Al$_4$V$_2$Hf (I4/mmm) / r2SCAN meta-GGA / density of electronic states g(E) within roughly 0.2 eV on either side of the Fermi level: 0.449 states/eV per atom
AuCu$_4$Hf (F$\bar{4}$3m) / r2SCAN meta-GGA / cell volume per atom: 13.6 Å³/atom
AlPd$_2$Y (P6$_3$/mmc), +1.12% shear deformation between [11$\bar{2}$0] and [1$\bar{1}$00] / OFR2 / density of electronic states g(E) within roughly 0.2 eV on either side of the Fermi level: 0.568 states/eV per atom / ΔE vs. the undeformed cell: 0.221 meV/atom / shear stress τ: 0.411 GPa
Ta2WN3 (P-62c) / DFT-LDA / density of electronic states g(E) within roughly 0.4 eV on either side of the Fermi level: 0.377 states/eV per atom
BiRb$_3$Se$_4$ (I$\bar{4}$3m) / BEEF-vdW / harmonic mean of the directional hole effective masses: 1.852 m₀ / stiffness matrix element C11: 24.48 GPa / stiffness matrix element C12: 4.02 GPa / stiffness matrix element C44: -0.81 GPa
Fe$_2$Mn (Cmcm), (100) in-plane biaxial strain of +1.2% / r2SCAN meta-GGA / lowest zone-center optical phonon frequency (negative if imaginary): 162.2 cm⁻¹
CsRbAgSb (Ama2) / DFT (PBEsol) / calculated energy gap: 1.22 eV
Bi2MoO6 (I-42m) / r2SCAN meta-GGA / E$_{form}$: -1.63 eV/atom
TiSeTe (P-3m1) / rVV10 / cell volume per atom: 25.0 Å³/atom
ZrTa2TiSi2 (Cm) / HSEsol / calculated energy gap: 0.00 eV
ordered Hf$_{0.5}$Zr$_{1.5}$P (I4mm) / DFT (PBEsol) / intrinsic resistivity at 300 K: 32.4 μΩ cm
Sn2HfSiO8 (Cmmm), on the lattice of Sn2GeSiO8 / DD-RSH-CAM+SOC / calculated minimum direct band gap: 6.551 eV
Rh$_2$NbHf$_3$ (P4/mmm) / HSE06 hybrid DFT / cell volume per atom: 18.1 Å³/atom
Rb4SSe (P4/mmm), -0.5% biaxial strain in the (001) plane / r2SCAN meta-GGA / cell volume per atom: 41.0 Å³/atom
LiHfNO (Pmmn) / AM05 / cell volume per atom: 10.5 Å³/atom
Ag$_8$Re (I4/mmm) / vdW-DF2 / E$_{form}$: 0.38 eV/atom
Mg2SnGeAs4 (I-4) / DFT-LDA / harmonic mean of the directional hole effective masses: 0.136 m₀ / ΔH$_{mix}$ relative to MgGeAs$_2$ (I$\bar{4}$2d) and MgSnAs$_2$ (I$\bar{4}$2d): 3.129 meV/atom
V$_4$Ta$_2$C$_3$ (P3m1) / r2SCAN meta-GGA / ρ$_{ph}$(300 K) in the ab plane: 32.82 μΩ cm / phonon-induced electrical resistivity in the c direction at 300 K: 33.14 μΩ cm / electron-phonon interaction constant lambda: 0.251 / electron mean free path at 300 K: 10.60 nm
Al$_2$MgB$_6$ (R$\bar{3}$m) / rSCAN (remark: doubtful: it includes the strain energy of another functional's geometry) / E$_{form}$: -0.16 eV/atom
In$_5$CoY (P4/mmm) / r2SCAN meta-GGA / density of electronic states g(E) within roughly 0.2 eV on either side of the Fermi level: 0.329 states/eV per atom
zirconium disilicide (P6$_2$22) / DFT-LDA (remark: doubtful: it includes the strain energy of another functional's geometry) / ΔE relative to Cmcm: 134.0 meV/atom
SnCaSb$_2$O$_8$ (Cmmm) / MACE-MPA-0 (machine-learned potential) (remark: without LO-TO splitting) / ω$_{max}$(Γ): 728 cm⁻¹
ZnGe3O4 (Pmm2) / r2SCAN+rVV10 / electron effective mass: 0.64 m₀
V$_3$HfP$_2$ (I4mm), (110) in-plane biaxial strain of -1.5% / HISS / density of electronic states g(E) within roughly 0.2 eV on either side of the Fermi level: 0.398 states/eV per atom / ΔE vs. the undeformed cell: 10.54 meV/atom / average in-plane stress (tensile positive): -8.551 GPa
TlNb$_2$ (I4/mmm) / rSCAN / E$_{form}$: 0.18 eV/atom
SnVTa (Imma), cell parameters taken from TaVGa / HSE06 hybrid DFT / lowest zone-center optical phonon frequency (negative if imaginary): 63.74 cm⁻¹
InScY$_2$N$_4$ (Cmmm), biaxially strained by +2.4% in the (001) plane, cell otherwise fixed / r2SCAN meta-GGA / mean NN distance: 2.365 Å / shortest center-to-vertex distance in the N coordination polyhedron: 2.305 Å / maximum first-shell N–neighbour separation r$_{max}$: 2.570 Å
CsInSe (Cmcm) / r2SCAN meta-GGA (remark: without LO-TO splitting) / ω$_{max}$(Γ): 176 cm⁻¹
alpha-tin(II) sulfide (Pnma) / r2SCAN meta-GGA / cell volume per atom: 25.6 Å³/atom; vs measured: volume 24.19 Å³/atom (diffraction)
Ga$_2$AgLiSe$_4$ (I$\bar{4}$) / DFT (PBEsol) / harmonic mean of the directional hole effective masses: 0.369 m₀ / polycrystalline shear modulus in the Voigt-Reuss-Hill approximation: 18.01 GPa / E$_{Hill}$: 47.99 GPa / stiffness matrix element C11: 64.33 GPa / stiffness matrix element C12: 38.49 GPa
ordered Mg$_{1.5}$Cd$_{0.5}$Cu (P4/mmm) / HSE06 hybrid DFT (remark: doubtful: it relaxed to a cell whose proportions differ from the given one's by over 8%) / E$_{form}$: -0.11 eV/atom
rhombohedral BFO (R3c), (10$\bar{1}$0) in-plane biaxial strain of +1% / DFT (PBEsol) / cell volume per atom: 12.2 Å³/atom; vs measured: unstrained BiFeO3 (R3c): volume 12.48 Å³/atom (diffraction)